Computed values

| formula | symmetry | system | method | result | experimental value |
|---|---|---|---|---|---|
| In₃P₂As | P3m1 | - | DFT (r2SCAN) | lattice constant a 4.222 Å; lattice constant c 10.35 Å | - |
| AlAs | - | thin film exposing the (110) face, t ≈ 14 Å, outermost As atoms replaced with Sb | DFT (LDA) | ionization energy 4.91 eV | - |
| (110) InScN₂ surface | P4/mmm | d_slab = 6.8 Å | DFT (LDA) | work function 4.11 eV | - |
| β-Si3N4 | P63/m | - | PBE+D3(BJ) | computed smallest direct gap 4.479 eV | Si3N4 (Fd-3m): band gap = 4.85 eV (powder, soft X-ray emission and absorption) |
| Co₂Fe | P-3m1 | - | DFT-PBE | density of states within about 0.2 eV of the Fermi level 0.974 states/eV per atom; mean Fermi velocity 3.130 10⁵ m/s; spin polarisation near the Fermi level -63.45 %; largest spin moment on one atom 2.482 μB | - |
| NbAlO₄ | Cmmm | neutral Al vacancy defect, biaxial ε_∥ = +2% on (001) ≡ {001}_tet, 24 atoms/cell, μ_i from the pure elements | SevenNet-l3i5 (machine-learned potential) | formation energy 11.08 eV | - |
| (11-20) Ag₂ClBr surface | R-3m | d_slab = 4.1 Å | PET-OMat-S (machine-learned potential) | surface energy 0.04 J/m2 | - |
| HfZrH4 | C2/m | (010) surface, 7.0 Å film | DFT (r2SCAN) | density of states within about 0.2 eV of the Fermi level 0.328 states/eV per atom | - |
| WMoS2Te2 | Cm | sheet, 1 layer | r2SCAN+D3(BJ) | mean distance to the nearest neighbour 2.513 Å; height between the outermost atoms 3.369 Å; lattice constant a 3.350 Å; lattice constant b 5.805 Å | - |
| Al₂NiCo | P2/m | Cu substituting for Ni, x_Cu = 25% | DFT-PBE | lattice constant a 4.225 Å; lattice constant b 2.726 Å; lattice constant c 4.716 Å; mean distance from the doped site to its 12 nearest neighbours 2.636 Å; change in volume per atom 0.870 % | - |
| tetrataenite (FeNi) | - | (110) surface plane, d_slab = 10.5 Å | DFT-PBE | net magnetic moment 1.70 μB/atom | - |
| (001) B20 NiSi surface | - | d_slab = 8.9 Å | DFT-PBE | density of states within about 0.2 eV of the Fermi level 0.332 states/eV per atom | - |